Simulation summary

According to the study of a defect in DD-RSH-CAM (with r2SCAN+rVV10's lattice and size correction), an interstitial Au atom (Auᵢ) in Zn₃HgTe₄ (Pmn2₁) has a DD-RSH-CAM donor transition level below the conduction band minimum of 0.42 eV, an EA − E_VBM of the defect (DD-RSH-CAM) of 1.74 eV and a deepest defect level from the nearest band edge (DD-RSH-CAM) of 0.42 eV.

According to HSE06, Ag2CdSiSeS3 (Cm) has a calculated E_gap of 1.87 eV.

At the r2SCAN+rVV10 level, the (10-11) surface of BaPb2Cl6 (P-31m) shows an electron affinity Eea calculated with a semilocal XC functional of 2.80 eV and a VBM depth below vacuum (semi-local functional) of 6.80 eV.

At the a hydrogen-like model (on r2SCAN+rVV10's band mass) level, an interstitial C atom (Cᵢ) in 1T-titanium(IV) sulfide (remark: a hydrogen-like estimate) shows a donor ionisation energy (EC − ED) of 0.00 eV and a deepest defect transition level, from the nearer of the VBM and CBM of 0.04 eV.

According to r2SCAN, Ca2MgSi2O7 (P-421m) has an incompressibility of 97 GPa. When it is measured, the bulk modulus is 99 GPa (powder, synchrotron X-ray diffraction below about 1.7 GPa).

At the r2SCAN level, RuMg₂Dy (Pnma) shows an incompressibility of 74 GPa.

At the r2SCAN level, Ga₆Pd₄Ca (P6̄m2) shows an incompressibility of 111 GPa.

According to r2SCAN+rVV10, CaCs₆Te₄ (P6₃mc) has a density of 4.00 g/cm^3, an E_hull (compound itself excluded from the hull) of -9 meV per atom and a cohesive energy Ec of 2.92 eV atom⁻¹.

According to r2SCAN, PbBaSi₂O₆ (Cmcm) has a net magnetic moment μ of 0.00 Bohr magnetons per atom.

At the r2SCAN level, In₂LiAsTe₂ (Cc) (nonmagnetic calculation) shows a density of 4.97 g/cm^3 and a cohesive energy Ec of 2.91 eV atom⁻¹.

At the RPA on RPBE's orbitals, for r2SCAN+rVV10's lowest face level, rock salt magnesium selenide shows a surface energy γ (RPA) of 0.48 J/m2.

According to r2SCAN+rVV10, Ga₂Sr₃N₄ (Pnna) has an atomic volume of 16.0 Å3/atom.

According to r2SCAN, TaZrC₂ (R3̄m) has a density of 10.26 g/cm^3, an E_hull (compound itself excluded from the hull) of -13 meV per atom, a cohesive energy Ec of 8.12 eV atom⁻¹ and a total density of states (TDOS) at EF of 0.27 per eV per atom.

At the r2SCAN level, Nd₅Ge₃C (C2/m) shows an atomic volume of 25.9 Å3/atom.

According to r2SCAN, SrAs₂O₆ (P3̄1m) has a formation energy per atom of -1.93 eV atom⁻¹.

At the r2SCAN level, V₂SiO₄ (Pnma) shows a density of 4.22 g/cm^3, an E_hull (compound itself excluded from the hull) of 52 meV per atom and a cohesive energy Ec of 6.19 eV atom⁻¹.

According to PBEsol, Zr₃HfN₄ (R3̄m) has a shear modulus of elasticity of 162 GPa and an elastic modulus (E) of 406 GPa.

At the GW (G₀W₀@r2SCAN) level, ScB₃O₆ (C2) (start: r²SCAN) shows a calculated E_gap of 8.16 eV.

At the r2SCAN+rVV10 level, In₂₄PdAs₇Se₄₈ (P1) shows a density of 5.48 g/cm^3, an E_hull (compound itself excluded from the hull) of 45 meV per atom and a cohesive energy Ec of 3.24 eV atom⁻¹.

According to r2SCAN, interstitial O in ZrTa2C (Cmmm) has an Eb of one added O atom of 4.45 eV, a relaxation volume of one O interstitial of 4.6 Å^3 and a ΔM_tot of the cell on adding one O atom of 0.00 μ_B.

According to r2SCAN, the (101) surface of Ag2HgGeTe4 (I-4) (remark: on the Te side of (101), next to Hg and Te) has a r²SCAN barrier height Eb for dissociative chemisorption of gaseous H₂ of 1.057 eV, a r2SCAN dissociative adsorption energy of H₂ (adjacent fragments) of 0.74 eV and a r2SCAN TS energy for H₂ dissociation relative to the gas-phase molecule and clean surface of 1.06 eV.

According to r2SCAN, against HSE06's band edges, an interstitial O atom (Oᵢ) in CdHg₃Se₄ (Pmn2₁) has a donor ionisation energy (EC − ED) of 0.09 eV and a deepest defect transition level, from the nearer of the VBM and CBM of 0.09 eV.

At the r2SCAN+U+rVV10 level, CrInTeO₆ (P3̄1c) shows a density of 6.35 g/cm^3 and an E_hull (compound itself excluded from the hull) of 14 meV per atom.

At the the study of a defect in DD-RSH-CAM (with r2SCAN+rVV10's lattice and size correction) level, an Al monovacancy (VAl) in beta-aluminium telluride shows an EA − E_VBM of the defect (DD-RSH-CAM) of 0.62 eV and a deepest defect level from the nearest band edge (DD-RSH-CAM) of 1.38 eV.